When Mg2TiSnO6 (space group R3) is calculated with r²SCAN+D3(BJ), the atomic volume is 11 Å³ per atom.

We ran r²SCAN on monoclinic Ba2LaLuPd4P4 (space group C2/m, no. 12) and found that its atomic volume is 22 Å³ per atom.

We ran PBEsol on orthorhombic bismuth orthoniobate (space group Cmc21, no. 36) and found that its atomic volume is 14 Å³ per atom. As measured, BiNbO4 (P-1) has a volume of 13.55 Å³/atom (diffraction).

We ran r²SCAN+D3(BJ) on calcium metagermanate perovskite (space group Pnma, no. 62) (uniaxial strain ∥ [001]: -0.5%) and found that its atomic volume is 10 Å³ per atom. Experimentally, unstrained CaGeO3 (Pnma) has a volume of 10.32 Å³/atom (diffraction).

When orthorhombic MnFeInGa (space group Pmmm, no. 47) ((010) biaxial strain, ε = -3%) is calculated with SevenNet-l3i5 (machine-learned potential) (remark: doubtful: it relaxed to a cell whose proportions differ from the given one's by over 8%), the atomic volume is 15 Å³ per atom.

When BeZnS2 (space group P-4m2) (+3% uniaxial strain along [001]) is calculated with LAK, the atomic volume is 18 Å³ per atom.

We ran HSE06 on tetragonal Zr6WPt (space group I4/mmm, no. 139) (at 4.5 GPa) and found that its atomic volume is 20 Å³ per atom.

We ran PBEsol on tetragonal SrMgSb (space group I4/mmm, no. 139) (at 2 GPa) and found that its atomic volume is 28 Å³ per atom.

When Nb2C (space group P-3m1) is calculated with PBEsol, the atomic volume is 14 Å³ per atom.

When tetragonal RbMgH2F (space group P4/mmm, no. 123) (uniaxial strain ∥ [110]: +0.75%) is calculated with PBEsol+D4, the atomic volume is 13 Å³ per atom.

When monoclinic SnGe2S6 (space group C2/c, no. 15) is calculated with MACE-MPA-0+D3(BJ) (machine-learned potential), the atomic volume is 24 Å³ per atom.

When tetragonal HfRh2Ga (space group I4/mmm, no. 139) is calculated with HSE06, the atomic volume is 15 Å³ per atom.

When tetragonal NOClF4 (space group I4cm, no. 108) (at 1.5 GPa) is calculated with rVV10, the atomic volume is 13 Å³ per atom.

When zincblende aluminium nitride (uniaxial strain ∥ [110]: -3%) is calculated with PBEsol, the atomic volume is 10 Å³ per atom. When unstrained AlN (P63mc) is measured, the volume is 10.43 Å³/atom (diffraction).

We ran MACE-MPA-0 (machine-learned potential) on cubic Nb2CrFe (space group Fm-3m, no. 225) and found that its atomic volume is 15 Å³ per atom.

We ran r²SCAN on Pb2HfGeN4 (space group Cm) and found that its atomic volume is 16 Å³ per atom.

When D022 TaPd3 (space group I4/mmm) (-1.5% biaxial strain in the (001) plane) is calculated with r²SCAN, the atomic volume is 15 Å³ per atom. Measurements on unstrained TaPd3 (I4/mmm) find a volume of 15.01 Å³/atom (diffraction).

We ran GAM on Li2TlAsO4 (space group I-42m) and found that its atomic volume is 14 Å³ per atom.

We ran r²SCAN on orthorhombic KRb3Pd2H4 (space group Amm2, no. 38) (uniaxial strain ∥ [010]: -2.4%) and found that its atomic volume is 23 Å³ per atom.

We ran HSE06 on rhombohedral ScGa2Al2N5 (space group R3m, no. 160) and found that its atomic volume is 12 Å³ per atom.

We ran PBEsol on monoclinic Ba2HfZrP4 (space group P2/m, no. 10) and found that its atomic volume is 24 Å³ per atom.

We ran r²SCAN on tetragonal WPd2Ag (space group P4/mmm, no. 123) ((001) biaxial strain, ε = +0.75%) and found that its atomic volume is 16 Å³ per atom.

When rhombohedral InAlPAs (space group R3m, no. 160) ((0001) biaxial strain, ε = -0.5%) is calculated with MS2, the atomic volume is 24 Å³ per atom.

We ran r²SCAN+rVV10 on orthorhombic anhydrous lithium hydroxide (space group Ama2, no. 40) and found that its atomic volume is 8 Å³ per atom. In experiments on LiOH (P4/nmm), the volume is 9.08 Å³/atom (diffraction).

We ran HSE06 on Ag3Tl2BiO6 (space group C2/m) (+1.6% biaxial strain in the (100) plane) and found that its atomic volume is 17 Å³ per atom.

When trigonal InAl3PAs3 (space group P3m1, no. 156) is calculated with PET-MAD-S 1.6 (machine-learned potential), the atomic volume is 24 Å³ per atom.

We ran LDA on tetragonal Cu3AsSe4 (space group I-42m, no. 121) and found that its atomic volume is 21 Å³ per atom.

When orthorhombic Al3PAs2 (space group Imm2, no. 44) is calculated with LDA, the atomic volume is 21 Å³ per atom.

When tetragonal CuInGeO4 (space group I-4, no. 82) is calculated with PBEsol, the atomic volume is 15 Å³ per atom.

We ran AM05 on rhombohedral Mg3InGe8 (space group R-3m, no. 166) and found that its atomic volume is 22 Å³ per atom.

When tetragonal ZrSe (space group P4/nmm, no. 129) is calculated with PET-OMat-S (machine-learned potential), the atomic volume is 21 Å³ per atom.

We ran r²SCAN+D3(BJ) on cubic BaSrLuBiO6 (space group F-43m, no. 216) and found that its atomic volume is 15 Å³ per atom.